Computed values

RhCu3F8 (space group P1) by r²SCAN+U => calculated band gap 0.06 eV
GaCaGe (space group C2/m) by r2SCAN meta-GGA => calculated band gap 0.00 eV
LaI2 (lanthanum diiodide) (space group I4/mmm) by r²SCAN+rVV10 => calculated band gap 0.00 eV [measured: band gap 0 eV (metallic, no gap)]
Pd5Sc (space group P-62m) by r2SCAN meta-GGA => calculated band gap 0.00 eV
PdLu2O4 (space group Cmce) by HSE06 hybrid DFT => calculated band gap 2.08 eV
YSrBS4 (space group P21/m) by r2SCAN meta-GGA => calculated band gap 2.10 eV
Ti3S4 (space group Cmmm) by HSE06 hybrid DFT => calculated band gap 0.00 eV
C19H17NaO19Zn3 (space group P1) by r²SCAN+rVV10 => calculated band gap 3.79 eV
MnTi2(PO4)3 (space group R-3c) by HSE06 hybrid DFT => calculated band gap 0.41 eV
Ra2UPuO6 (space group Fm-3m) by HSE06 hybrid DFT => calculated band gap 2.33 eV
La2AgInSe5 (space group Pnma) by HSE06 hybrid DFT => calculated band gap 1.49 eV
AlNaK2As2 (space group Ibam) by HSE06 hybrid DFT => calculated band gap 1.95 eV
PaKTe2 (space group R-3m) by r²SCAN+rVV10 => calculated band gap 0.00 eV
C12H12N2O3 (space group P-1) by HSE06 hybrid DFT => calculated band gap 2.60 eV
C14H36Cd2Cl8N6 (space group P-1) by HSE06 hybrid DFT => calculated band gap 4.98 eV
SmPmLi2Se4 (space group P2/m) by HSE06 hybrid DFT (remark: 4f levels left out) => calculated band gap 2.16 eV
CsRuS2O8 (space group C2/m) by HSE06 hybrid DFT => calculated band gap 2.40 eV
MgFeF4 (space group C2/c) by HSE06 hybrid DFT => calculated band gap 4.01 eV
C10H8N2S2 (space group C2221) by HSE06 hybrid DFT => calculated band gap 4.54 eV
AlNi7Si2 (space group I4/mmm) by r2SCAN meta-GGA => calculated band gap 0.00 eV
Fe2CuRbBr8 (space group C2/m) by HSE06 hybrid DFT => calculated band gap 1.81 eV
NpScNdO6 (space group P-31c) by HSE06 hybrid DFT (remark: 4f levels left out) => calculated band gap 3.89 eV
In2ErPmTe4 (space group P2/m) by HSE06 hybrid DFT (remark: 4f levels left out) => calculated band gap 0.00 eV
BaSr2In2Sb4 (space group C2/m) by HSE06 hybrid DFT => calculated band gap 0.00 eV
Ir3Sc2Si4 (space group Cmce) by r2SCAN meta-GGA => calculated band gap 0.00 eV
Bi2Gd2Cs2S (space group I4/mmm) by HSE06 hybrid DFT => calculated band gap 0.00 eV
CuBa4Sb3O12 (space group Im-3m) by r2SCAN meta-GGA => calculated band gap 0.00 eV
CrTi2 (space group I4/mmm) by r2SCAN meta-GGA => calculated band gap 0.00 eV
HgMgCl4 (space group C2/m) by HSE06 hybrid DFT => calculated band gap 3.69 eV
Rb2SnCl6 (rubidium hexachlorostannate(IV)) (space group Fm-3m) by r²SCAN+rVV10 => calculated band gap 2.93 eV [measured: optical gap 4.42 eV (powder, diffuse reflectance)]
SrCrO5As (space group C2/c) by HSE06 hybrid DFT => calculated band gap 3.25 eV
turquoise (CuAl6(PO4)4(OH)8·4H2O) by HSE06 hybrid DFT => calculated band gap 4.19 eV